Within PET-OMAD-S (machine-learned potential), GaIn3PdSr (space group No. 8) (uniaxial strain ε = -0.5% along [010]) is found to have a volume per atom of 22.8 Å³/atom. Experimentally, HgO (Imm2) has a volume of 16.13 Å³/atom (diffraction). Within DFT (PBEsol), mercury monoxide (space group No. 186) (remark: doubtful: two programs disagree under PBEsol) is found to have a volume per atom of 17.5 Å³/atom. Al5RhNiCo2Ru (space group No. 38) was studied in MACE-MPA-0 (machine-learned potential), where its volume per atom equals 12.5 Å³/atom. BeAg2SiTeSe3 (space group P1) was studied in PET-MAD-S 1.6 (machine-learned potential), where its volume per atom equals 23.7 Å³/atom. Within PET-OMat-S (machine-learned potential), ReV (space group No. 74) is found to have a volume per atom of 14.1 Å³/atom. Within DFT (PBEsol), In2Cu3 (space group No. 70) is found to have a volume per atom of 16.1 Å³/atom. Pb4SnS2Se3 (space group R-3m) was studied in CHGNet 0.3.0 (machine-learned potential), where its volume per atom equals 28.4 Å³/atom. Within DFT (r2SCAN), Al4Ga2N5P (space group No. 156) is found to have a volume per atom of 12.0 Å³/atom. Sr4O2TeSe (space group No. 38) was studied in DFT (r2SCAN), where its volume per atom equals 27.1 Å³/atom. Within DFT (r2SCAN), pyrochlore Lu2V2O7 (space group Fd-3m) is found to have a volume per atom of 11.1 Å³/atom. Within DFT (PBEsol), ReCaSb2 (space group No. 129) is found to have a volume per atom of 23.3 Å³/atom. Within HSE06+D3, ZrHf4S6Se4 (space group No. 156) (at 1 GPa) is found to have a volume per atom of 23.0 Å³/atom. Within DFT-LDA, In3Cu (space group No. 221) is found to have a volume per atom of 20.4 Å³/atom. Within DFT-LDA, CoPt2Sc (space group No. 123) is found to have a volume per atom of 14.1 Å³/atom. Fe3Ba2O5 (space group No. 65) was studied in PET-OMat-S (machine-learned potential) (remark: doubtful: it relaxed to a cell whose proportions differ from the given one's by over 8%), where its volume per atom equals 16.4 Å³/atom. Within DFT (PBEsol), CdCu2GeSe2Te2 (space group No. 5) ((010) biaxial strain, ε = -1.6%) is found to have a volume per atom of 24.9 Å³/atom. PtCd2Sr (space group No. 63) was studied in DFT-LDA, where its volume per atom equals 22.2 Å³/atom. BiCdPb3 (space group No. 11) was studied in SevenNet-l3i5 (machine-learned potential) (remark: doubtful: it relaxed to a cell whose proportions differ from the given one's by over 8%), where its volume per atom equals 31.0 Å³/atom. Co2Mn2Y (space group No. 139) ((110) biaxial strain, ε = +0.5%) was studied in DFT (r2SCAN) (remark: doubtful), where its volume per atom equals 15.6 Å³/atom. Ni3Ir8 (space group No. 12) (at 7.5 GPa) was studied in DFT (PBEsol), where its volume per atom equals 12.9 Å³/atom. Within DFT (r2SCAN), Be2Ge (space group No. 225) is found to have a volume per atom of 12.8 Å³/atom. Mo2W5Nb (space group No. 123) was studied in DFT (r2SCAN), where its volume per atom equals 16.1 Å³/atom. In the lab, unstrained Nb3B4 (Immm) shows a volume of 10.97 Å³/atom (diffraction). Within PET-MAD-S 1.6 (machine-learned potential), Nb3B4 (space group No. 71) ((010) biaxial strain, ε = +1.6%) is found to have a volume per atom of 10.8 Å³/atom. In experiments on unstrained La2Zr2O7 (Fd-3m), the volume is 14.35 Å³/atom (diffraction). lanthanum zirconium oxide pyrochlore ((001) biaxial strain, ε = -1%) was studied in DFT (PBEsol), where its volume per atom equals 13.9 Å³/atom.